DFT results

Formula	Space group	Case	Theory	V/N [Å³/atom]	lab value
rock salt MgS	Fm-3m	-	PBE+D3	17.5	volume = 17.61 Å³/atom (diffraction)
RuGa	R-3m	-	PBEsol	13.4	RuGa (Pm-3m): volume = 13.64 Å³/atom (diffraction)
SiGe	P-6m2	+3.6% biaxial strain in the (0001) plane	GFN1-xTB (tight binding)	24.5	-
Ta2NbN3	P-6m2	-	r2SCAN	10.8	-
ZrGa3	I4/mmm	-	PBEsol	16.8	volume = 17.21 Å³/atom (diffraction)
AlB2-type TaB2	P6/mmm	-	PET-OMat-S (machine-learned potential)	9.2	volume = 8.93 Å³/atom (diffraction)
NaCl-type CaSe	-	-	PBEsol	25.4	-
CuAu-ordered In0.5Ga0.5P	P-4m2	ε_biax = +2% in the (001) plane	rSCAN	23.3	-
MgGeO3	R-3c	-	PBEsol	10.8	MgGeO3 (C2/c): volume = 10.88 Å³/atom (293 K, diffraction)
rock salt LaS	-	-	PBEsol	24.4	volume = 25.08 Å³/atom (diffraction)
MoSi2-type TaNi2	-	-	MACE-MPA-0 (machine-learned potential)	13.4	volume = 13.23 Å³/atom (diffraction)
B2 CoAl	Pm-3m	-0.8% biaxial strain in the (001) plane	r2SCAN	11.1	-
TaTiRu2	P4/mmm	-	PBE	15.3	-
TiZr2NbN4	P-6m2	-	PBEsol	10.8	-
Zr3ScN4	Pm-3m	-	PET-OMAD-S (machine-learned potential)	11.6	-
delafossite CuAlO2	R-3m	at 8 GPa	PBEsol	9.5	CuAlO2 (R-3m) at ambient pressure: volume = 10.04 Å³/atom (diffraction)
CsCl-type IrAl	-	-	LAK	13.5	-
ordered Zn0.5Cd0.5S	P-4m2	-	PBEsol	21.8	-
zinc blende CdSe	-	ε_biax = +0.5% in the (001) plane	PBE	29.5	unstrained CdSe (P63mc): volume = 28.05 Å³/atom (diffraction)
delta-TiH2	Fm-3m	+2% biaxial strain in the (001) plane	PBEsol	6.9	unstrained TiH2 (Fm-3m): volume = 7.42 Å³/atom (diffraction)
SbCuS2	P3m1	-	PET-MAD-S 1.6 (machine-learned potential)	20.5	SbCuS2 (Pnma): volume = 20.69 Å³/atom (diffraction)
half-Heusler VFeSb	-	-	WC	15.7	-
CsCl-type TiRu	-	-	PBE	14.6	volume = 14.47 Å³/atom (diffraction)
Cu	Fm-3m	-	PBE	12.0	volume = 11.79 Å³/atom (293 K, diffraction)
Zr2Ag	I4/mmm	ε_biax = +1.5% in the (001) plane	PBEsol	20.7	unstrained Zr2Ag (I4/mmm): volume = 21.08 Å³/atom (diffraction)
ZnSe	-	uniaxial strain ε = -2% along [001]	Stillinger-Weber (force field)	22.6	unstrained ZnSe (F-43m): volume = 22.76 Å³/atom (diffraction)
ordered Ta0.5Nb0.5N	P-6m2	-	PBE	11.0	-
K4H3Br	Pm-3m	-	PBEsol	27.8	-
antifluorite Na2S	Fm-3m	+1.5% biaxial strain in the (110) plane	MACE-MPA-0 (machine-learned potential)	24.2	unstrained Na2S (Fm-3m): volume = 23.39 Å³/atom (diffraction)
AlSb	F-43m	-	revPBE+D3(BJ)	28.4	volume = 28.86 Å³/atom (diffraction)
HfVMoC2	R3m	-	PBEsol	11.8	-
4H-ZnS	-	P63mc symmetry prior to optimization	PET-MAD-S 1.6 (machine-learned potential)	19.6	volume = 19.81 Å³/atom (4-layer polytype, diffraction)